Simulation summary

* CaC (Immm, orthorhombic): DFT (r2SCAN) mean atomic volume 17.4 A^3/atom
* KSnBi (R3m): DFT (r2SCAN) mean atomic volume 38.9 A^3/atom
* Ti4ZnSi2B4 (Cmmm, orthorhombic): DFT (r2SCAN) mean atomic volume 11.3 A^3/atom
* Ag2In2SeS3 (C2, monoclinic): r2SCAN+rVV10 mean atomic volume 25.0 A^3/atom
* Heusler Co2MnSn: DFT (r2SCAN) mean atomic volume 13.2 A^3/atom [observed: volume 13.57 Å³/atom (diffraction)]
* ZnMn2O3 (Imm2): r2SCAN+U mean atomic volume 12.8 A^3/atom
* Sc3Zn2AlB12 (P6/mmm, hexagonal): DFT (r2SCAN) mean atomic volume 9.4 A^3/atom
* NaCu7Ti2Se8 (P-4m2, tetragonal): DFT (r2SCAN) mean atomic volume 20.9 A^3/atom
* Mg3Sc4O8 (R-3m, rhombohedral): DFT (r2SCAN) mean atomic volume 10.9 A^3/atom
* AgNiVO4 (Pnma): r2SCAN+U mean atomic volume 11.7 A^3/atom
* Bi8Zr3Ti5O28 (P1, triclinic): hybrid DFT (HSE06) mean atomic volume 13.8 A^3/atom
* Ba2HgSi (Fm-3m, cubic): DFT (r2SCAN) mean atomic volume 34.0 A^3/atom
* orthorhombic BeSiN2 (Pna2_1, orthorhombic): hybrid DFT (HSE06) mean atomic volume 8.3 A^3/atom [observed: volume 8.36 Å³/atom (diffraction)]
* TiC4 (R-3m, rhombohedral): DFT (r2SCAN) mean atomic volume 7.2 A^3/atom
* FeCoSi2 (P2_1/m, monoclinic): DFT (r2SCAN) mean atomic volume 11.7 A^3/atom
* Zr8S (P63/mcm): DFT (r2SCAN) mean atomic volume 22.5 A^3/atom
* TaCoNiB2 (I-4m2): DFT (r2SCAN) mean atomic volume 9.5 A^3/atom
* KNaNb2Se4 (P-3m1, trigonal): r2SCAN+rVV10 mean atomic volume 21.3 A^3/atom
* InAl4N5 (P2_1, monoclinic): r2SCAN+rVV10 mean atomic volume 11.2 A^3/atom
* KNa3InGa3BiSb15 (Pm): r2SCAN+rVV10 mean atomic volume 31.4 A^3/atom
* Zn2GeS4 (I-42m, tetragonal): DFT (r2SCAN) mean atomic volume 21.2 A^3/atom
* Ba2CeCd2As4 (R-3m, rhombohedral): DFT (r2SCAN) mean atomic volume 29.2 A^3/atom
* LuTiTaO6 (Pnc2, orthorhombic): hybrid DFT (HSE06) mean atomic volume 11.5 A^3/atom
* K2OsO2F4 (I4/mmm, tetragonal): r2SCAN+rVV10 mean atomic volume 15.3 A^3/atom